Formula & Symmetry & System & Method & Remark & Computed E_g [eV] & measured \\
\hline
Cr2InTaO6 & No. 146 & - & HISS & doubtful: this method may have relaxed the cell to another structure than the given one & 1.55 & - \\
Zr4MoN4 & I4/m & -0.75% biaxial strain in the (001) plane & revTPSS & - & 0.00 & - \\
C7H9NO2Se & No. 1 & +2.4% uniaxial strain along [001] & HSEsol & - & 5.16 & - \\
ZrTiZnGa & No. 119 & - & rSCAN & - & 0.00 & - \\
LuBrClI & No. 2 & on the lattice of LaBrClI & MS1 & - & 3.12 & - \\
C12H12S4 & No. 14 & at 4 GPa & optB88-vdW & - & 1.05 & - \\
HfSnTeS3 & - & nanosheet & HISS & - & 0.00 & - \\
C4H4N8 & No. 14 & at 0.5 GPa & optB88-vdW & - & 2.32 & - \\
Mg2Sb2O7 & No. 2 & - & PBEsol & - & 1.89 & - \\
Y6FeBi2 & No. 189 & - & vdW-DF2 & - & 0.00 & - \\
LuFeNO & P4/mmm & spins 90° spiral & rev-vdW-DF2 & - & 0.00 & - \\
Na3SeO4F & No. 140 & - & HSE06 & - & 5.68 & - \\
MnAgTl2Te4 & I-42m & - & HSE12s & - & 0.00 & - \\
potassium tetratitanate & No. 12 & - & DD-r²SCANH & - & 5.97 & band gap 3.54 eV (optical absorption edge) \\
KLi2InF6 & No. 148 & - & GW (G0W0@r²SCAN) & - & 9.88 & - \\
lanthanum diantimonide & No. 129 & - & r²SCAN & doubtful: it relaxed to a cell whose proportions differ from the given one's by over 8% & 0.00 & LaSb2 (Cmce): band gap 0 eV (a metal, no gap) \\
ordered Cd0.125Hg0.125Zn0.75Te & No. 8 & - & HSE06 & - & 1.52 & - \\
RuCuAl & No. 74 & -0.5% uniaxial strain along [001] & r²SCAN & - & 0.00 & - \\
NiOF3 & No. 12 & -1.6% uniaxial strain along [010] & HSE06 & - & 0.40 & - \\
pyrite-type SiN2 & - & -2.4% biaxial strain in the (001) plane & DD-PBE0 & - & 7.22 & - \\
ZrSiS4 & No. 141 & at 4 GPa & GW (G0W0@PBE) & - & 2.63 & - \\
Sc2ZnSnN4 & Pm & - & HSE06 & - & 2.00 & - \\
Fe7Ni3 & No. 12 & +2% uniaxial strain along [001] & LDA & - & 0.00 & - \\
W4IrPt3 & No. 42 & +1.6% uniaxial strain along [010], other dimensions held & PBEsol & - & 0.00 & - \\
Sc4P3S & No. 65 & +1.6% biaxial strain in the (100) plane, other dimensions held & vdW-DF-C09 & - & 0.00 & - \\
MnCuCo4Sn2 & No. 123 & - & HISS & doubtful: it relaxed to a cell whose proportions differ from the given one's by over 8% & 0.00 & - \\
monoclinic HfO2 & P21/c & -1.5% biaxial strain in the (001) plane & GW (G0W0@PBE) & - & 5.68 & unstrained HfO2 (monoclinic, P21/c): band gap 5.8 eV \\
Lu2Cu2SrPbSe6 & No. 38 & - & HISS & - & 2.47 & - \\
SnCd5SeTe5 & No. 8 & - & PBEsol & - & 0.00 & - \\
BaAg2GeSSe3 & Cm & - & HSE06 & - & 1.16 & - \\
InSnSb & No. 160 & - & LAK & - & 0.00 & - \\
ilmenite zinc tin trioxide & - & +1% uniaxial strain along [0001], other dimensions held & LDA & - & 1.29 & unstrained ZnSnO3 (R-3): band gap 3.7 eV (powder, optical absorption) \\